Simulation summary

Compound, Space group, Theory, Average volume per atom [Å³ per atom], lab value
RbVF3, No. 194, r2SCAN+U, 15.5, RbVF3 (Pm-3m): volume 14.63 Å³/atom (diffraction)
ErAu3, No. 221, PBE, 20.3, -
CaCl2 (calcium dichloride), No. 225, r2SCAN+rVV10, 24.7, CaCl2 (Pnnm): volume 28.09 Å³/atom (diffraction)
Rb6V11O28, No. 1, r²SCAN, 15.5, -
MgSO4 (anhydrous magnesium sulfate), No. 152, PBE, 15.1, "MgSO4 (Pnma): volume 11.35 Å³/atom (293 K, diffraction)"
CuNiO(PO4), No. 12, r²SCAN, 11.2, -
KIrCd3, No. 221, PBE, 29.5, -
Mo2O5 (dimolybdenum pentoxide), No. 15, r2SCAN+U, 11.6, -